DFT results

CuRuTa2 [Cmmm]; SevenNet-0 (machine-learned potential) (remark: doubtful: it relaxed to a cell whose proportions differ from the given one's by over 8%); volume: 15.8 Å³/atom
ScMg3AlO6 [R3m]; DFT (LDA); volume: 10.9 Å³/atom
Pd3Ru3Ge2Si [Amm2]; DFT (r2SCAN); volume: 14.4 Å³/atom
InRh4HfMg2 [P4/mmm]; PET-OMat-S (machine-learned potential); volume: 16.1 Å³/atom
Ta2Pb4O9 [P6_3/m]; r²SCAN+rVV10; volume: 15.9 Å³/atom
NiGaO3 [P63/mmc]; optB86b-vdW; volume: 10.0 Å³/atom
Ta5Si [Cmmm]; BEEF-vdW; volume: 17.5 Å³/atom
HfBaN2 [I-42d]; DFT-PBEsol; volume: 18.6 Å³/atom
GaPd2La2As [P-6m2]; PET-OMAD-S (machine-learned potential); volume: 22.1 Å³/atom
Sr5CaAg4In2 [C2/m]; PET-OMat-S (machine-learned potential); volume: 30.8 Å³/atom
AlSc2C MAX phase; DFT (r2SCAN); volume: 17.6 Å³/atom
VTl3Se2S2 [Fmm2]; DFT-PBEsol; volume: 26.9 Å³/atom
MnSi2 [P4/mmm]; hybrid DFT (HSE06); volume: 12.7 Å³/atom
InPd2Zn [Fm-3m]; rVV10; volume: 16.6 Å³/atom
TiPtS2Se2 [P-3m1], at 4.5 GPa; HSE06+D3(BJ); volume: 17.5 Å³/atom
ordered Zn0.5Cd0.5Se0.25Te0.75 [Amm2]; r²SCAN+SOC; volume: 30.2 Å³/atom
AlNi2Sc [P6_3/mmc]; HSEsol; volume: 14.0 Å³/atom
Fe2Si [P-3m1], +0.5% equibiaxial strain in (0001); TM; volume: 10.5 Å³/atom
FeMnCo2 [P4/mmm]; hybrid DFT (HSE06); volume: 12.4 Å³/atom
AlIn2As2Sb [I-4m2], at a pressure of 6 GPa; r²SCAN+D3(BJ); volume: 25.8 Å³/atom
SnMg2O4 [Cmc2_1]; rigid-ion Morse (force field); volume: 10.8 Å³/atom
ordered Mg0.2Cd0.8S0.4Se0.6 [R3m]; r²SCAN+rVV10; volume: 26.5 Å³/atom
BiFeV [P6_3/mmc]; hybrid DFT (HSE06) (remark: doubtful: the cell isn't fully relaxed); volume: 20.0 Å³/atom
Sc2Te [P-3m1]; DFT (r2SCAN); volume: 26.5 Å³/atom
HfNbCN [I-4m2]; DFT-PBEsol; volume: 11.3 Å³/atom
AlZnRh2 [Fm-3m], +1% axial strain in the [001] direction; DFT-PBEsol; volume: 13.1 Å³/atom
ZrRb2Cl6 [R-3], +3.6% equibiaxial strain in (11-20); HSE06+D3(BJ); volume: 29.4 Å³/atom [experiment: unstrained ZrRb2Cl6 (Fm-3m): volume 29.29 Å³/atom (diffraction)]
TiHfSi [P4/nmm]; TM; volume: 16.9 Å³/atom
MnCo2Ga3 [P4/mmm], -1.2% biaxial strain in the (110) plane; r²SCAN+rVV10; volume: 12.0 Å³/atom
AlInGaBAs4 [Pm]; PBEsol+D4; volume: 21.0 Å³/atom
V2CSn [R-3m]; r²SCAN+SOC; volume: 13.7 Å³/atom
Ga2Ni2RuCuV2 [C222]; DFT (r2SCAN); volume: 12.5 Å³/atom